OFR2 run on Ga5Ni2RhRu2 in No. 166 finished: optical reflectance for 589 nm light = 47.52 %, refractive index n (λ = 589 nm) = 2.789, imaginary part of the refractive index at 589 nm = 2.627, refractive index n (λ = 193 nm) = 2.525, imaginary part of the refractive index at 193 nm = 2.317
DFT-HSE06 run on MnBa2P2O8 in No. 12 finished: me* = 0.87 m0
MACE-MPA-0 (machine-learned potential) run on Bi2SnK2Rb2 in No. 166 finished: polycrystalline shear modulus in the Voigt-Reuss-Hill approximation = 4.66 GPa, Young's modulus (Voigt–Reuss–Hill average) = 12.26 GPa, second-order elastic constant C11 = 17.99 GPa, second-order elastic constant C12 = 8.73 GPa, second-order elastic constant C13 = 5.59 GPa, second-order elastic constant C33 = 24.11 GPa
DFT-HSE06 run on NaCl-type indium(III) arsenide, fixed InP cell finished: incompressibility = 117 GPa [experiment: InAs (6-coordinate, Fm-3m): bulk modulus = 40.6 GPa (high-pressure phase)]
PET-OMat-S (machine-learned potential) run on Ni4PtHf in No. 216 finished: volume per atom = 12.8 Å^3/atom
HSEsol+SOC run on RhIrZrMg in No. 111 finished: volume per atom = 15.7 Å^3/atom
WC run on Pb2SeTe in No. 156 finished: calculated direct band gap = 0.995 eV [experiment: PbSe0.5Te0.5 (alloy, Fm-3m): band gap = 0.3 eV (300 K, optical gap)]
r²SCAN-L run on NbCr2B4 in Immm (remark: doubtful: it includes the strain energy of another functional's geometry) finished: heat of formation = -0.50 eV per atom
DFT-PBEsol run on Cu3Ni3Co in No. 107 finished: a = 2.459 angstrom, unit-cell edge length c = 24.98 angstrom, density ρ = 9.363 g cm⁻³, mean nearest-neighbour distance = 2.448 angstrom
MS1 run on Ti2HfGeO8 in No. 65 finished: calculated direct band gap = 2.315 eV
HSE06+D3(BJ) run on SbBN2 in No. 11 finished: calculated E_gap = 0.00 eV
PET-OMat-S (machine-learned potential) run on HfCdN2 in No. 141 finished: second-order elastic constant C44 = 92.54 GPa, Hill-averaged Poisson ratio = 0.291, longitudinal sound speed in the polycrystalline material = 5.238 km s⁻¹, shear sound speed (polycrystalline) = 2.845 km s⁻¹, θD from the mean sound velocity = 402.7 K